With HSE06+D3, we obtain for orthorhombic CaIn2Se4 (Pnma) a formation energy of -1.11 eV per atom.

With DFT (r2SCAN), we obtain for Cs2HfTa3O9F3 (P213) a bulk elastic modulus of 92 GPa.

Experimentally, Pr2CuO4 (I4/mmm) has an ordered moment of 0.45 μB (single crystal, for Cu, 20 K, single-crystal neutron diffraction). With DFT (r2SCAN), we obtain for T′-phase Pr2CuO4 (remark: 4f moments left out) a largest local moment of 0.48 μB, a saturation magnetization of 0.00 T and an energy of the lowest non-ferromagnetic order relative to the ferromagnetic state of -43 meV per magnetic atom.

With DFT (r2SCAN), we obtain for hexagonal OsIr3 (0001) (P63/mmc) a surface energy σ of 2.52 J/m^2.

With a search for surface states (r²SCAN), we obtain for orthorhombic Sr2(AsO4)Cl (Cmce) a calculated extension of empty surface states into the gap from the conduction band edge of 0.00 eV, a calculated extent of occupied surface states into the band gap of 0.13 eV and a calculated combined extension of occupied and unoccupied surface states into the gap of 0.13 eV.

With r²SCAN+rVV10, we obtain for rhombohedral Pd2CuAg (R-3m) a bulk elastic modulus of 166 GPa.

Calculations on half-Heusler ThPtSn with r²SCAN+rVV10 yield a cell volume per atom of 25.9 Å3/atom.

With r²SCAN+rVV10, we obtain for the (221) surface of VTc2Ga (Fm-3m) an electron work function of 4.45 eV.

With DD-RSH-CAM, as a correction to r²SCAN, we obtain for orthorhombic Rb2SnF4 (010) (Pnma) a DD-RSH-CAM ionization potential of the most stable surface of 5.29 eV and a depth of the DD-RSH-CAM conduction band minimum below the vacuum level of 1.04 eV.

Calculations on orthorhombic ZnIn2GeN4 (Pna21) with DFT (r2SCAN) yield a formation energy of -0.18 eV per atom.

With DFT (r2SCAN), we obtain for orthorhombic MoGeSi (102) (Pnma) (slab: large) an E_ads(C) from r2SCAN of 1.95 eV, an E_ads(O) from r2SCAN of -1.10 eV and a difference in adsorption energies (C minus O) at the r²SCAN level of 3.05 eV.

Calculations on Al4Mo2O9 (P-3c1) with r²SCAN+U yield a cell volume per atom of 9.6 Å3/atom.

With DFT (r2SCAN), we obtain for monoclinic HfNbO4 (C2/c) a cell volume per atom of 11.1 Å3/atom.

Calculations on monoclinic Zn3Be4O7 (P21) with DFT (r2SCAN) yield a net spin moment of 0.00 Bohr magnetons per atom.

With DFT (r2SCAN), we obtain for H_i in orthorhombic ZrTi2N3 (Fddd) a H–host binding energy for a single guest atom of -1.90 eV, a partial atomic volume of a single added H atom of 2.8 Å³ and a change in the cell's net magnetic moment due to a single hydrogen interstitial of 0.00 μB.

Experimentally, NiPt (P4/mmm) has a formation enthalpy of -19 kJ/mol (298 K, calorimetry). With DFT (r2SCAN), we obtain for tetragonal NiPt (I41/amd) a formation energy of -0.09 eV per atom.